DFT results

At the HISS+SOC level, BaTlSe₆I (space group P-6m2) shows a calculated band-gap energy of 0.00 eV.
At the M08-HX level, TiSi3C4 (space group P3m1) shows a calculated band-gap energy of 3.77 eV.
At the DFT-HSE06 level, bismuth metasilicate (space group Cmc2₁) (ε = -3% along [100], all other strain components zero) shows a calculated band-gap energy of 3.86 eV.
At the DFT-HSE06 level, GaAlN₂ (space group R-3m) (+1.5% shear, axes [0001] and [1-100]) shows a calculated band-gap energy of 3.63 eV.
According to DFT-HSE06, TiNb₂V₂N₅ (space group P3m1) has a calculated band-gap energy of 0.00 eV.
According to DFT-r2SCAN, delafossite copper aluminum oxide (space group R-3m) (ε_biax = +0.5% in the (10-10) plane) has a calculated band-gap energy of 2.18 eV.
According to DFT-HSE06, TiCuB (space group Cmcm) (ε_biax = -1.5% in the (001) plane) has a calculated band-gap energy of 0.00 eV.
According to DFT-PBEsol, YScAl₂N₄ (space group P4/mmm) has a calculated band-gap energy of 0.53 eV.
At the CAM-B3LYP+SOC level, LiBiTi₂O₆ (space group P4mm) shows a calculated band-gap energy of 6.65 eV.
At the DFT-HSE06 level, famatinite-type In₃GaAs₄ (space group I-42m) shows a calculated band-gap energy of 0.54 eV. As measured, In3GaAs4 (alloy, F-43m) has a band gap of 0.57 eV (13 K, photoluminescence).
At the optB86b-vdW level, SnF2Cl2 (space group P2/c) (at 4.5 GPa) shows a calculated band-gap energy of 2.24 eV.
According to DFT-HSE06, GaAl3AsSb3 (space group R3m) (+1.5% uniaxial strain along [1-100]) has a calculated band-gap energy of 0.76 eV.